DFT results

PBE gives SnHfScKO₆ (Pm) a calculated VBM–CBM gap of 2.54 eV.
HSE06@PBE predicts that PbCaF₄ (010) (P2₁/m) (3.8 Å thick layer) has a calculated VBM–CBM gap of 6.48 eV.
HSE06@PBE gives CaGeN2 (I-42d) a calculated VBM–CBM gap of 4.06 eV.
PBEsol+D3(BJ) predicts that an ultrathin sheet of ordered In₀.₅Ga₀.₅Se (P3̄m1) (3 layers thick) has a calculated VBM–CBM gap of 0.76 eV.
In experiments on HgKSb (P63/mmc), the band gap is 0.2 eV (roughly, an indirect gap, at 10 K, by angle-resolved photoemission, on a single crystal). PBE gives HgKSb (P6̄m2) a calculated VBM–CBM gap of 0.00 eV.
HSE06@PBE predicts that Sn₃Se₂S₄ (P1̄) has a calculated VBM–CBM gap of 1.85 eV.
HSE06@PBE gives ordered SrAl₀.₂₅Ga₀.₇₅SiH (P3m1) a calculated VBM–CBM gap of 0.96 eV.
PBEsol predicts that the (001) surface of Rb2CaH4 (I4/mmm) (21.9 Å film) has a calculated VBM–CBM gap of 2.98 eV.
HSE06@PBE predicts that calcium sulfate (110) (F4̄3m) (12.0 Å thick layer) has a calculated VBM–CBM gap of 6.55 eV.
Experimentally, bulk SnO2 (tetragonal, P42/mnm) has a band gap of 3.6 eV. HSE06@PBE predicts that tin dioxide (0001) (P3₂21) (8.5 Å thick layer) has a calculated VBM–CBM gap of 3.28 eV.
When HfO2 (phase not stated) is measured, the band gap is 5.8 eV (approximate value). r2SCAN predicts that anatase HfO2 (I41/amd) has a calculated VBM–CBM gap of 5.07 eV.
r2SCAN predicts that a (0001)-oriented film of GaBa₃N₃ (thickness ≈ 8 Å, indices referred to the ordered cell) has a calculated VBM–CBM gap of 0.87 eV.